* ordered Si0.5Ge0.25Sn0.25 (Fmm2), -0.5% uniaxial strain along [010]: PET-OMat-S (machine-learned potential) volume 26.0 Å³/atom
* Zn2HgSSe2 (I-4m2): PET-OMat-S (machine-learned potential) energy of formation -0.54 eV/atom
* CsRb2I3 (P-3m1): LDA bulk modulus 18 GPa
* AgCuSb2 (P-3m1): r2SCAN volume 21.6 Å³/atom
* Li2O (Fm-3m), +0.75% shear strain between [001] and [110]: PBEsol (remark: doubtful) mean lattice thermal conductivity at 300 K 19.31 W/(m K), mean lattice thermal conductivity at 300 K with a single isotope of each element 19.88 W/(m K)
* zinc-blende BP (F-43m), at 10 GPa: r2SCAN volume 11.0 Å³/atom; vs experimental value: BP (F-43m) at ambient pressure: volume = 11.68 Å³/atom (diffraction)
* face-centered cubic palladium: PBEsol (remark: doubtful) phonon-limited resistivity at 300 K 8.3 μΩ cm; vs experimental value: resistivity = 10.54 μΩ cm (polycrystal, 293 K, handbook value)
* diamond cubic Si (Fd-3m), at 4 GPa: SCC-DFTB (tight binding) volume 19.6 Å³/atom; vs experimental value: Si (Fd-3m) at ambient pressure: volume = 20.02 Å³/atom (diffraction)